We ran vdW-DF2 on Ca₂Ag₃Ga₃ [Pm, monoclinic] (-1.5% biaxial strain in the (010) plane) and found that its DOS within ~0.2 eV of EF is 0.482 states/eV per atom.
When PtPdGe₂ [Pmc2₁, orthorhombic] (+3% uniaxial strain along [001], other dimensions held) is calculated with DFT (PBEsol), the calculated band-gap energy is 0.00 eV.
We ran DFT (r2SCAN) on Co₂As [P4/nmm, tetragonal] and found that its average volume per atom is 12.3 A^3/atom. Measurements on Co2As (P-62m) find a volume of 12.40 Å³/atom (diffraction).
We ran DFT-LDA on ThCr2Si2-type YIr₂Si₂ (at 6 GPa) and found that its DOS within ~0.2 eV of EF is 0.337 states/eV per atom.
When LiScSe₂ [Imma, orthorhombic] is calculated with DFT (r2SCAN), the average volume per atom is 20.5 A^3/atom.
We ran DFT (PBEsol) on RuNi₃Ge₃Si [Pm, monoclinic] (+1.2% biaxial strain in the (001) plane) and found that its lattice constant a is 5.608 Å, its lattice parameter b is 3.180 Å, its c lattice constant is 5.992 Å, its theoretical density is 8.130 g/cc, its mean nearest-neighbor separation is 2.352 Å and its distance from nickel to the closest atom in its first coordination shell is 2.280 Å.
We ran PW91 on Hf₃Si₃P₈ [Imm2, orthorhombic] and found that its calculated band-gap energy is 0.00 eV.
When TiSiO₄ [P2, monoclinic] (at 5 GPa) is calculated with DFT (r2SCAN) (remark: doubtful), the conduction-band effective mass is 3.05 m₀.
We ran MACE-MPA-0+D3(BJ) (machine-learned potential) on MgBiSbSe₄ [C2/m, monoclinic] and found that its heat of formation is -0.64 eV atom⁻¹.
When CrNbS₂O₁₀ [P4, tetragonal] (+2% uniaxial strain along [100]) is calculated with DFT (PBEsol), the average volume per atom is 11.5 A^3/atom.
We ran DFT (PBEsol) on SrBaRu₂O₆ [P4/mmm, tetragonal] (-1.5% biaxial strain in the (001) plane, other dimensions held) and found that its calculated band-gap energy is 0.00 eV.
We ran SevenNet-0+D3(BJ) (machine-learned potential) on W₂S₃Se [P3̄m1, trigonal] (+2.4% biaxial strain in the (0001) plane) (remark: without LO-TO splitting) and found that its highest-frequency Γ mode without LO–TO splitting is 393 cm-1.
We ran DFT (PBE) on Pb₂HfTiO₆ [I4mm, tetragonal] and found that its orientationally averaged effective hole mass (harmonic average) is 0.509 m₀.
We ran PBE0@PBE on a free-standing 2D crystal of BiSbS₃ (remark: doubtful) and found that its ionization potential (IP) is 6.81 eV.
When CoAg [Pm-3m] is calculated with DFT (PBE), the theoretical density is 9.598 g/cc, the mean nearest-neighbor separation is 2.656 Å, the lattice constant a is 3.067 Å and the shortest Ag nearest-neighbor distance is 2.656 Å.
We ran PET-OMat-S (machine-learned potential) on TaN [P6₃/mmc, hexagonal] (-4.5% biaxial strain in the (0001) plane, other dimensions held) (remark: without LO-TO splitting) and found that its highest-frequency Γ mode without LO–TO splitting is 659 cm-1.